Simulation summary

A neutral Al vacancy defect (site 3 of 3) in Al3 Fe1 Ir4 (P4/mmm) (32-atom cell) was studied in rVV10, where its electronic DOS in a window of about ±0.4 eV centered on the Fermi energy equals 0.388 states/eV per atom, its near-E_F spin polarization equals -25.45 %, its total magnetic moment per cell equals 17.21 μ_B and its max. atomic spin moment m_s equals 3.178 μ_B.
A Ga-on-Si substitution (site 1 of 3) in Fe1 Pt3 Si4 Y2 (C222) (1 in 12) was studied in DFT-HSE06 (remark: doubtful: the average over energy may be far from the value at the Fermi level itself, and can even change the other way), where its electronic DOS in a window of about ±0.4 eV centered on the Fermi energy equals 0.288 states/eV per atom.
Within r2SCAN+rVV10, the (110) Cr1 O4 Pd1 surface (I4_1md) (6.7 Å film) is found to have a total magnetic moment per atom of 0.1 μ_B/atom.
the (11-20) Al1 C1 Zr2 surface (R-3m) (8.2 Å film) was studied in DFT-PBEsol, where its surface energy per unit area equals 2.3 J m-2.
pyrochlore calcium pyroantimonate was studied in HISS, where its calculated largest energy gap near the Fermi level equals 2.336 eV and its calculated energy separation between the highest filled and lowest empty states equals 2.336 eV. Experiment gives Ca2Sb2O7 (Imma) an optical gap of 4.5 eV (from a Tauc plot, at an unstated temperature, by diffuse reflectance, on a powder).
The (10-10) surface of CoPt (P-3m1) (6.9 Å film) was studied in DFT-HSE06, where its calculated energy band gap equals 0.0 eV. In the lab, bulk CoPt (P4/mmm) shows a band gap of 0 eV (metallic, no gap).
the (10-10) Be3 Cd2 Se3 Te3 Zn1 surface (P31m) (12.2 Å film) was studied in sX-LDA, where its electron affinity (EA) equals 3.7 eV.
Hf7TiC2N2 (Pmm2) was studied in r2SCAN+SOC, where its electronic DOS in a window of about ±0.4 eV centered on the Fermi energy equals 0.452 states/eV per atom.
Within DSH, a N-on-C substitution (site 6 of 6) in C3 Si2 (Cm) (1 in 30) is found to have a calculated largest energy gap near the Fermi level of 1.438 eV, a calculated energy separation between the highest filled and lowest empty states of 1.438 eV, a total magnetic moment per cell of 1 μ_B and a max. atomic spin moment m_s of 0.355 μ_B.
A Be-on-Pd substitution in Pd1 Ta1 (P4/nmm) (1 in 16) was studied in SG4, where its substitution energy equals 1.1 eV.
Within SevenNet-l3i5 (machine-learned potential), a P-on-C substitution in C1 Ge4 Si4 Sn1 (I-4m2) (1 in 5) is found to have a substitution energy of -3.0 eV.
Within DFT-HSE06, the (001) Fe1 S1 Se1 surface (P2_13) (11.0 Å film) is found to have a calculated energy band gap of 2.5 eV.